Formula	Symmetry	Case	experiment	Theory	Remark	Result
rhombohedral ordered Cd<sub>0.2</sub>Zn<sub>0.8</sub>Se	#160	(11-20) surface plane, d<sub>slab</sub> = 4.0 Å	Cd0.2Zn0.8Se (alloy, zincblende, F-43m): band gap = 2.37 eV (film, 300 K, spectroscopic ellipsometry)	SCAN	-	calculated band-gap energy 2.6 eV
RuPtNi4Si6	#121	-	-	PET-OMat-S (machine-learned potential)	-	formation energy -0.3 eV atom⁻¹
monoclinic ordered K<sub>0.5</sub>Li<sub>0.5</sub>Ag<sub>3</sub>Se<sub>2</sub>	#8	-	-	PET-OMAD-S (machine-learned potential)	doubtful: the cell and its end members may not have kept one structure	formation energy referenced to the C2/m phases of KAg<sub>3</sub>Se<sub>2</sub> and LiAg<sub>3</sub>Se<sub>2</sub> 23.00 meV/atom
tetragonal As<sub>2</sub>FeRbZr	#119	-	-	DFT (PBEsol)	-	C13 15.59 GPa; C33 40.23 GPa; C44 16.12 GPa; maximum spin magnetic moment on a single atom 2.727 μ_B
trigonal CoNiPd	#156	(11-20) surface plane, d<sub>slab</sub> = 6.6 Å	-	EAM (force field)	-	γ<sub>surf</sub> 1.9 J/m²
cubic CoSSb	#198	neutral Co vacancy, 24-atom host supercell, chemical potentials taken from the elemental phases	-	PET-OMat-S (machine-learned potential)	-	ΔE<sub>f</sub> 1.9 eV
trigonal C<sub>3</sub>Hf<sub>2</sub>Ti	#164	(10-10) surface plane, d<sub>slab</sub> = 8.4 Å	-	DFT (PBE)	-	mean nearest-neighbour (NN) spacing 2.136 Å; geometric slab thickness excluding atomic radii 7.109 Å; minimum interatomic distance 2.037 Å
NaCl-type CaSe	-	(001) surface plane, d<sub>slab</sub> = 5.9 Å	CaSe (Fm-3m): electron affinity = 2.32 eV (temperature dependence of conductivity and thermionic emission)	r2SCAN meta-GGA	-	electron affinity 2.2 eV
rhombohedral K<sub>4</sub>PdPt	#166	-	-	DFT (PBEsol)	-	formation energy 0.2 eV atom⁻¹
rhombohedral CNTi<sub>2</sub>	#166	(11-20) surface plane, d<sub>slab</sub> = 4.5 Å	-	r²SCAN+D3(BJ)-ATM	-	vacuum work function 3.8 eV
CdInAlO4	Imma	-	-	DFT (PBE)	-	formation energy -1.9 eV atom⁻¹
rhombohedral ordered AlP<sub>0.2</sub>As<sub>0.8</sub>	#160	-	-	PET-MAD-S 1.6 (machine-learned potential)	without LO-TO splitting	ω<sub>max</sub>(Γ) 441 1/cm
CuAu-ordered In<sub>0.5</sub>Ga<sub>0.5</sub>P	-	neutral P vacancy, 32-atom simulation cell	-	DFT (PBEsol)	-	mean outward NN displacement Δr around the defect -0.186 Å; maximum atomic displacement in the host lattice 0.491 Å
zinc-blende CHf	-	(110) surface plane, d<sub>slab</sub> = 10.6 Å	-	DFT (PBEsol)	-	calculated band-gap energy 0.2 eV
tetragonal BiIn	#129	(100) surface plane, d<sub>slab</sub> = 4.9 Å	-	DFT (PBE)	doubtful: it includes the strain energy of another functional's geometry	γ<sub>surf</sub> 0.3 J/m²
AuCrS2	R-3m	(11-20) surface, 7.1 Å film	-	DFT (PBE)	-	mean nearest-neighbour (NN) spacing 2.311 Å; geometric slab thickness excluding atomic radii 5.393 Å; minimum interatomic distance 2.276 Å